Calculated properties

Experiment gives GaAs (F-43m) a volume of 22.59 Å³/atom (diffraction). We ran DFT (PBE) on wurtzite GaAs (space group P63mc) and found that its average volume per atom is 23.7 Å³/atom.
We ran DFT (PBEsol) on Zn4S3O (space group Cm, No. 8) (-2.4% biaxial strain in the (010) plane) and found that its average volume per atom is 16.8 Å³/atom.
We ran MACE-MPA-0 (machine-learned potential) on PbSi7C8 (space group P3m1, No. 156) (-1% uniaxial strain along [0001]) and found that its average volume per atom is 11.4 Å³/atom.
In experiments on FeB (Pnma), the volume is 8.23 Å³/atom (300 K, diffraction). We ran DFT (PBE) on FeB (space group Cmcm, No. 63) and found that its average volume per atom is 8.0 Å³/atom.
We ran DFT (PBEsol) on MgZn (space group Pm-3m, No. 221) (at 5 GPa) and found that its average volume per atom is 16.0 Å³/atom.
When Ge2SiC (space group R3m, No. 160) (at 3 GPa) is calculated with CHGNet 0.3.0 (machine-learned potential), the average volume per atom is 15.1 Å³/atom.
When Ru3C (space group Cmcm, No. 63) (at 6 GPa) is calculated with MACE-MPA-0 (machine-learned potential), the average volume per atom is 11.6 Å³/atom.
When Hf2N (space group P42/mnm, No. 136) (+1.5% biaxial strain in the (001) plane) is calculated with DFT (PBEsol), the average volume per atom is 15.3 Å³/atom.
In experiments on unstrained LiNbO3 (R3c), the volume is 10.61 Å³/atom (293 K, diffraction). We ran DFT (LDA) on ferroelectric LiNbO3 (+3% biaxial strain in the (0001) plane) and found that its average volume per atom is 10.6 Å³/atom.
When GaScN2 (space group P3m1, No. 156) is calculated with DFT (PBE), the average volume per atom is 13.3 Å³/atom.
We ran DFT (PBE) on K2TaNbO6 (space group Fm-3m) (-2.4% biaxial strain in the (001) plane) and found that its average volume per atom is 12.5 Å³/atom.
When TaNbS5 (space group P1, No. 1) is calculated with r2SCAN+D3(BJ)-ATM, the average volume per atom is 22.8 Å³/atom.